CeRhIn5 (P4/mmm) / r2SCAN+D4 / local spin moment on Ce: 0.94 μ_B [experimental value: ordered moment = 0.59 μB (tetragonal HoCoGa5-type, single crystal, for Ce, neutron diffraction refinement)]
bixbyite Y2O3 / vdW-DF-cx / shear modulus (isotropic average): 66.9 GPa / tensile modulus (isotropic): 174 GPa / isotropic Poisson's ratio: 0.304 / C11: 218 GPa / C12: 113 GPa / C13: 113 GPa [experimental value: shear modulus = 66.3 GPa (single crystal, 295 K, Brillouin spectroscopy), Young's modulus = 170 GPa (ceramic), Poisson's ratio = 0.3, C11 = 223.6 GPa (single crystal, 295 K, Brillouin spectroscopy), C12 = 101 GPa (cubic, single crystal, 298 K)]
TiS3 (P21/m), on the r2SCAN+rVV10 structure / DD-r2SCANH / theoretical direct band gap: 1.11 eV [experimental value: band gap = 1.07 eV (optical absorption)]
LuCoC2 (Amm2) / r2SCAN+D4 / a-axis length: 3.419 Å / b-axis lattice constant: 4.436 Å / lattice constant c: 5.900 Å [experimental value: a = 3.423, b = 4.489, c = 5.992 Å (orthorhombic CeNiC2-type, 298 K, Amm2 setting, single crystal XRD, on the paper's own axes)]
Cr3B4 (Immm) / r2SCAN+D3 / local spin moment on Cr: 1.51 μ_B
TbB2 (P6/mmm) / rVV10 / enthalpy of formation: -0.48 eV/atom
Ba3P3O10Cl (Pca21) / BLYP / a-axis length: 14.682 Å / b-axis lattice constant: 5.752 Å / lattice constant c: 14.534 Å [experimental value: a = 14.277, b = 5.597, c = 14.159 Å (293 K, diffraction, on the paper's own axes)]
stibnite Sb2S3 (Pnma) / r2SCAN+D4 / longitudinal wave velocity vl: 3.26 km/s / transverse sound velocity vt: 1.88 km/s / ΘD: 203 K [experimental value: Debye temperature = 310 K (orthorhombic)]
filled skutterudite CeFe4P12 / revPBE+D3 / a-axis length: 7.645 Å [experimental value: a = 7.792 Å (filled skutterudite, cubic, single crystal, 297 K, X-ray azimuthal scan of 002 reflection)]
Pb5S2I6 (C2/m) / revPBE (remark: it relaxed far from the starting structure) / atomic volume: 44.7 Å3/atom [experimental value: volume = 35.26 Å³/atom (diffraction)]
LiCrGe2O6 pyroxene / B3LYP / theoretical VBM–CBM gap: 4.65 eV
LaIr3 (R-3m) / HSE06 / enthalpy of formation: -0.58 eV/atom